Q: What does r²SCAN+rVV10 give for Ba2ScHfSe6 in Fm-3m?
A: The elastic tensor component C11 is 124 GPa, the elastic tensor component C12 is 31.1 GPa and the elastic tensor component C44 is 22.2 GPa.

Task: estimate the r²SCAN+SOC result for SrCa2WN4 in Pmn2_1.
Answer: energy separation of the spin-split valence bands 0.00 meV and spin-orbit-induced spin splitting in the conduction band 4 meV

Task: estimate the r²SCAN result for TaCoRu2 in P4/mmm.
Answer: Co-site μ_spin magnitude (incl. SOC) 1.40 μ_B

Task: estimate the r²SCAN result for ZrIr4Zn2Ge in P4/mmm.
Answer: unscreened intraband plasma energy 3.82 eV, lowest bare plasma energy over all polarisations 3.58 eV, lowest plasmon energy 19.97 eV, solar absorptance αs (opaque) 45 %, luminous transmittance T_lum for a 10 nm thin film 25 % and width of the hyperbolic region 0.00 eV

Task: estimate the r²SCAN result for SmCH in C2/m.
Answer: ⟨q_Bader⟩(Sm) 1.76 e, ⟨q_Bader⟩(C) -1.02 e and ⟨q_Bader⟩(H) -0.74 e

Task: estimate the r²SCAN+rVV10 result for Ac3AlS6 in Cmc2_1.
Answer: V/N 28 Å³/atom

Q: What does r²SCAN+rVV10 give for Y2ZnBi4 in P-4m2?
A: The shear modulus G is 30.1 GPa, the Young's modulus (Y) is 77.4 GPa, the lateral contraction ratio ν is 0.29, the mass density is 9.13 g/cm3, the bulk modulus is 59.1 GPa and the universal anisotropy index (5G_V/GR + KV/KR − 6) is 0.43.

Task: estimate the r²SCAN+rVV10 result for Tl3Sr2PaSe6 in C2/m.
Answer: EFG Vzz (Sr) 2.07 ×10²¹ V/m², EFG asymmetry (Sr) 0.44, size of the Sr NMR quadrupolar coupling CQ 15.2 MHz, position of the highest-frequency peak in the strontium NQR spectrum 2.50 MHz, EFG Vzz (Pa) 4.76 ×10²¹ V/m² and EFG asymmetry (Pa) 0.26

Q: What does r²SCAN give for Cr3N in C222_1?
A: The V/N is 11 Å³/atom.

Task: estimate the r²SCAN result for Ca4ScNb3N8 in R-3m.
Answer: product of resistivity and electron mean free path along the least favourable axis 23.6 ×10⁻¹⁶ Ω m²

Task: estimate the r²SCAN result for LaMg14Al in Amm2.
Answer: unscreened intraband plasma energy 4.13 eV, lowest bare plasma energy over all polarisations 3.11 eV, lowest plasmon energy 11.14 eV, localized surface plasmon resonance quality factor −ε1/ε2 at 633 nm 1.5, solar absorptance αs (opaque) 18 % and luminous transmittance T_lum for a 10 nm thin film 21 %

In experiments on C8H7Br3N2O3 (P-1), the volume is 13.27 Å³/atom (273 K, diffraction).
Q: What does r²SCAN+rVV10 give for C8H7Br3N2O3 in P-1?
A: The V/N is 13 Å³/atom.

Task: estimate the r²SCAN result for La3Ni3Ga2 in Cmcm.
Answer: saturation magnetization 0.021 T and spin polarization of the density of states at the Fermi level 12 %

Experiment gives Cu2(OH)3Cl (P21/m) a density of 3.6 g/cm³ (botallackite, approximate).
Task: estimate the r²SCAN+U+rVV10 result for botallackite (Cu2(OH)3Cl).
Answer: energy above hull (E_hull) 6 meV/atom and mass density 3.70 g/cm3

Q: What does r²SCAN give for ScPd3Ga2 in P6_3/mmc?
A: The Drude plasma energy ħΩ_p is 4.86 eV, the root-mean-square Fermi velocity is 5.84 ×10⁵ m/s, the ρ0 × λ is 13.1 ×10⁻¹⁶ Ω m², the minimum plasma energy ħω_p is 3.52 eV, the plasma frequency along the direction where it is highest is 5.40 eV and the resistivity–mean free path product along the best axis is 11.0 ×10⁻¹⁶ Ω m².

Q: What does r²SCAN give for NaTi2N3 in Cmcm?
A: The DOS effective mass md* of the conduction band is 0.51 m₀, the conduction band effective density of states Nc at 300 K is 9.1e+18 cm^-3, the ΔE to next CB is 1.46 eV, the mh is 0.19 m₀, the density-of-states mass md* for holes is 0.48 m₀ and the effective density of states at the valence band edge at 300 K is 8.4e+18 cm^-3.